Comparing methods with experiment: longitudinal speed of sound

RbCdF3 (Pm-3m): calculated: SevenNet-0 (machine-learned potential) 4.253 km/s; RPBE 3.982 km/s; PBE 4.29 km/s | experiment: 4.387 km/s (cubic perovskite, 298 K, Hill average of single-crystal elastic constants, ultrasonic pulse)
trigonal Mg3Sb2: calculated: PBE 4.049 km/s; r2SCAN 4.223 km/s; PBEsol 4.178 km/s | experiment: 3.79 km/s
scheelite-type CaWO4: calculated: vdW-DF2 4.66 km/s; BEEF-vdW 4.39 km/s; PBE 4.42 km/s | experiment: 4.697 km/s (tetragonal, 293 K, Hill average of measured adiabatic single-crystal elastic constants)
Cu3SbSe4 (I-42m): calculated: r2SCAN 4.1 km/s; r²SCAN+rVV10, from the elastic constants 4.13 km/s | experiment: 3.98 km/s (at room temperature, on a polycrystal of 96.6% density)
dolomite CaMg(CO3)2 (R-3): calculated: r2SCAN 7.52 km/s; PBEsol 7.398 km/s; PET-OMAD-S (machine-learned potential) 7.271 km/s | experiment: 7.05 km/s (dolomite); 7.11 km/s (dolomite); 7.34 km/s (single crystal, isotropic average from single-crystal elastic constants)
ferrite (Fe): calculated: SCAN 5.077 km/s; PBEsol 6.513 km/s; LDA 6.796 km/s | experiment: 5900 m/s, or 5.9 km/s (298 K); 5.85 km/s (293 K, isotropic solid)
Bi12SiO20 (I23): calculated: r2SCAN 3.25 km/s | experiment: 3.83 km/s (298 K)
A15 Nb3Al: calculated: r2SCAN 5.37 km/s; r²SCAN+rVV10 5.43 km/s; rVV10 5.41 km/s | experiment: 5.76 km/s (polycrystal, 300 K)
EuAgSb (P63/mmc): calculated: r²SCAN+rVV10 3.46 km/s | experiment: 3.43 km/s (hexagonal, Ag site fully occupied, ceramic, ultrasonic pulse receiver)
chalcopyrite CuGaTe2: calculated: r²SCAN+rVV10 3.99 km/s; PBEsol 3.902 km/s; r²SCAN, from the elastic constants 3.95 km/s | experiment: 3.98 km/s (roughly, by ultrasonic pulses); 3.817 km/s; 3.985 km/s (polycrystal, ultrasonic pulse-echo)
rhombohedral B4C (R-3m): calculated: PBEsol 13.6 km/s; LDA 13.7 km/s; RPBE 13.6 km/s | experiment: 13.7 km/s (ceramic)
hcp Re (P63/mmc): calculated: LDA 5.56 km/s; PBEsol 5.517 km/s; PBE 5.38 km/s | experiment: 5.36 km/s (298 K); 5.33 km/s (ultrasonic); 5.3 km/s (polycrystal)